Simulation summary

orthorhombic La3Rh4Ge4 (Immm)
functional: r2SCAN
total magnetic moment per atom: 0.00 μB/atom

tetragonal KAgO (I4/mmm)
functional: r2SCAN
total magnetic moment per atom: 0.00 μB/atom

NiAs-type RhBi
functional: PBE
total magnetic moment per atom: 0.00 μB/atom

tetragonal Pt3Ge (I4/mcm)
functional: r2SCAN
total magnetic moment per atom: 0.00 μB/atom

cubic perovskite STO
functional: rev-vdW-DF2
total magnetic moment per atom: 0.00 μB/atom

orthorhombic Ba3Ga3SiH (Imm2)
functional: r²SCAN+rVV10
total magnetic moment per atom: 0.02 μB/atom

rhombohedral Zn2InNbO6 (R3)
functional: r²SCAN+rVV10
total magnetic moment per atom: 0.00 μB/atom

tetragonal SrLaAl6 (P4/nmm)
functional: r2SCAN
remark: the magnetic order is undecided
total magnetic moment per atom: 0.00 μB/atom

SmZnPO (R-3m)
functional: r2SCAN
remark: 4f moments left out
total magnetic moment per atom: 0.00 μB/atom

triclinic barium hexafluoroantimonate (P-1)
functional: r²SCAN+rVV10
total magnetic moment per atom: 0.00 μB/atom

CuBeBr3 (C2/m)
functional: r²SCAN+rVV10
total magnetic moment per atom: 0.00 μB/atom

rhombohedral yttrium oxyiodide (R-3m)
functional: rev-vdW-DF2
total magnetic moment per atom: 0.00 μB/atom

orthorhombic Ga2SnS5 (Imm2)
functional: r²SCAN+rVV10
total magnetic moment per atom: 0.00 μB/atom

tetragonal Gd3O4Br (P4/mmm)
functional: r2SCAN
remark: the magnetic order is undecided
total magnetic moment per atom: 0.88 μB/atom

tetragonal ThHgSn4 (P4/mmm)
functional: r²SCAN+rVV10
total magnetic moment per atom: 0.00 μB/atom

LiMgPtSb (F-43m)
functional: r²SCAN+rVV10
total magnetic moment per atom: 0.00 μB/atom

Gadox (GOS)
functional: r2SCAN
total magnetic moment per atom: 0.00 μB/atom

O3-type sodium chromite
functional: r²SCAN+U
total magnetic moment per atom: 0.00 μB/atom

tetragonal Ti4VHTe4 (I4/m)
functional: r2SCAN
total magnetic moment per atom: 0.00 μB/atom

tetragonal CuIn5Se8 (P-42m)
functional: r²SCAN+rVV10
total magnetic moment per atom: 0.00 μB/atom

B2 TiZn (Pm-3m)
functional: r2SCAN
total magnetic moment per atom: 0.00 μB/atom

monoclinic Sr3Sn4Se7 (C2)
functional: r²SCAN+rVV10
total magnetic moment per atom: 0.00 μB/atom

orthorhombic Cs2SnCl4 (Aea2)
functional: r²SCAN+rVV10
total magnetic moment per atom: 0.00 μB/atom

cubic Sr2NiFeO6 (Fm-3m)
functional: r²SCAN+U
total magnetic moment per atom: 0.47 μB/atom
experiment: SrFe0.5Ni0.5O3 (alloy, Pm-3m): saturation moment per atom 0.36 μB (5 K, SQUID magnetometry)

hexagonal Hf5Pt19 (P-62m)
functional: r2SCAN
total magnetic moment per atom: 0.00 μB/atom

ScF3 (Pm-3m)
functional: r2SCAN
total magnetic moment per atom: 0.00 μB/atom

tetragonal TiNb4NiSn2 (I4/mcm)
functional: r2SCAN
total magnetic moment per atom: 0.00 μB/atom

monoclinic Cu3I2Cl (Cc)
functional: r²SCAN+rVV10
total magnetic moment per atom: 0.00 μB/atom

rock-salt mercury telluride (Fm-3m)
functional: PBE
total magnetic moment per atom: 0.00 μB/atom

Ra3BiBO3 (P63/mmc)
functional: r²SCAN+rVV10
total magnetic moment per atom: 0.00 μB/atom

monoclinic Ca2PbF8 (C2/m)
functional: r2SCAN
total magnetic moment per atom: 0.00 μB/atom

orthorhombic BaYSnS (Cmcm)
functional: r2SCAN
total magnetic moment per atom: 0.00 μB/atom